Simulation summary

Compound, Symmetry, Case, observed, Functional, Remark, Result
ordered Mg0.25Zn0.75O, "Amm2, No. 38", -2.4% (010) biaxial strain, -, PBE+D3(BJ), -, harmonic mean of the directional hole effective masses 0.660 m₀; elastic strain energy 9.257 meV per atom; average in-plane stress (σxx + σyy)/2 (tensile > 0) -5.046 GPa
2H-tungsten diselenide, -, +1.2% (0001) biaxial strain, -, PBE+D3(BJ), -, lowest optical phonon frequency at Γ (imaginary shown as negative) 25.20 cm-1; ⟨ε∞⟩ 13.18
alpha-tungsten disilicide, -, +2% uniaxial deformation along [001], "WSi2 (hexagonal, P6222): band gap 0.4 eV (film, resistivity vs temperature)", r2SCAN meta-GGA, -, calculated band gap 0.00 eV
Pb2CrMoO8, "I-4m2, No. 119", at the lattice parameters of Ca2CrMoO8, -, r2SCAN meta-GGA, doubtful, ⟨dNN⟩ 1.816 Å; average Pb-site bond length (8 nearest neighbors) 2.471 Å
InBi2FeO6, "R3, No. 146", -, -, DFT (PBE), -, CBM effective mass 2.11 m₀
CuAu-I Ga0.5Al0.5As, -, -, -, DFT (PBE), -, volume per atom 23.7 Å^3/atom
mercury sulfide, "P63mc, No. 186", -, -, Stillinger-Weber (force field), -, Hill shear modulus 24.23 GPa; VRH Young's modulus 65.02 GPa; second-order elastic constant C11 102.7 GPa; second-order elastic constant C12 53.98 GPa; second-order elastic constant C13 48.96 GPa; second-order elastic constant C33 107.7 GPa
Li2VSe2, "Fmm2, No. 42", -, -, r2SCAN meta-GGA, -, DOS within ~0.4 eV of EF 0.214 states/eV per atom; spin polarisation of the electronic states near the Fermi level 97.61 %; largest on-site spin moment 2.556 μ_B
ordered TiW0.5Mo0.5Te4, "P-6m2, No. 187", "under uniaxial strain of +1.6% in the [1-100] direction, other dimensions fixed", -, rev-vdW-DF2, -, ⟨dNN⟩ 2.767 Å; minimum distance from Ti to its nearest neighbors 2.774 Å; longest Ti bond length in the first coordination shell 2.777 Å
Ruddlesden-Popper Sr2MnO4, -, -, -, vdW-DF, -, magnetic moment 0.00 Bohr magnetons per atom
ordered AlP0.8Sb0.1As0.1, "Pm, No. 6", -, -, PET-MAD-S 1.6+D3(BJ) (machine-learned potential), -, volume per atom 21.2 Å^3/atom
Sc6InSnC2, "Fm-3m, No. 225", -2% uniaxial deformation along [110], -, MACE-MPA-0 (machine-learned potential), -, "elastic strain energy 4.870 meV per atom; σ (uniaxial, tension positive) -4.261 GPa"
Ag2NiSn, "Fm-3m, No. 225", -, -, DFT-LDA, -, DOS within ~0.2 eV of EF 0.497 states/eV per atom; avg. Fermi velocity vF 6.480 10⁵ m/s; second-order elastic constant C11 113.2 GPa; second-order elastic constant C12 138.4 GPa; second-order elastic constant C44 54.32 GPa
SnGeO4, I-4m2, -, -, rigid-ion Morse (force field), -, volume per atom 11.7 Å^3/atom
LiAgClBr, P4/mmm, +1.2% biaxial strain in the (100) plane, -, DFT (PBE), without LO-TO splitting, highest Γ-point phonon frequency 142 cm-1
Ca2In2O5, "Ima2, No. 46", -, -, DFT (PBE), -, formation energy from the elements -2.11 eV/atom
HfZrCN, "P3m1, No. 156", -, -, DFT (PBE), -, volume per atom 12.4 Å^3/atom
VTa2C3, "P-3m1, No. 164", -, -, rev-vdW-DF2, -, calculated band gap 0.00 eV
ordered Ga0.75Al0.25P0.75Sb0.25, "P3m1, No. 156", "biaxially strained by +3% in the (10-10) plane, cell otherwise fixed", -, DFT (PBEsol), -, elastic strain energy 19.63 meV per atom; average in-plane stress (σxx + σyy)/2 (tensile > 0) 4.617 GPa
MgAgZnPb, F-43m, -, -, DFT (PBEsol), -, volume per atom 20.5 Å^3/atom
Na2MnN2, "P-3m1, No. 164", -, -, DFT (PBEsol), -, formation energy from the elements -0.09 eV/atom
W2MoTe6, -, isolated sheet, -, GLLB-SC, -, harmonic mean of the directional hole effective masses 0.490 m₀
cementite (iron carbide), -, "under uniaxial strain of +2% in the [001] direction, other dimensions fixed", "unstrained Fe3C (Pnma): band gap 0 eV (a metal, no gap)", DFT (PBE), -, calculated band gap 0.00 eV
LaInSb, "I41md, No. 109", under 2 GPa, -, DFT (PBE), -, relative volume change -3.989 %
monoclinic HfO2, P21/c, -, volume 11.53 Å³/atom (diffraction), SevenNet-0 (machine-learned potential), -, volume per atom 11.6 Å^3/atom
CoAg, P-6m2, "-3% uniaxial strain along [11-20], other dimensions held", -, PW91, -, DOS within ~0.2 eV of EF 0.975 states/eV per atom; avg. Fermi velocity vF 3.437 10⁵ m/s; spin polarisation of the electronic states near the Fermi level -69.63 %; largest on-site spin moment 1.815 μ_B
Cu2AlGaO4, P-3m1, -, -, PW91, -, CBM effective mass 0.52 m₀
ordered Mg0.5Zn0.5O, "P3m1, No. 156", -1% (0001) biaxial strain, -, rigid-ion Morse (force field), -, elastic strain energy 1.197 meV per atom; average in-plane stress (σxx + σyy)/2 (tensile > 0) -1.664 GPa
Sn2GeS3, "P-3m1, No. 164", -, -, PET-OMAD-S (machine-learned potential), -, formation energy from the elements -0.39 eV/atom
PbMg4SeTe4, "R3m, No. 160", -, -, r2SCAN meta-GGA, doubtful, harmonic mean of the directional hole effective masses 1.214 m₀
MnFe2, C2/m, -0.8% biaxial strain in the (010) plane, -, MACE-MPA-0 (machine-learned potential), -, volume per atom 10.5 Å^3/atom
Sr2NbTiO6, "P4/mmm, No. 123", -, -, DFT (PBEsol), -, DOS within ~0.2 eV of EF 0.208 states/eV per atom